Computed values

crystal	theory	volume [Å³ per atom]	observed
WZ AlAs	GFN1-xTB (tight binding)	21.7	AlAs (F-43m): volume 22.67 Å³/atom (diffraction)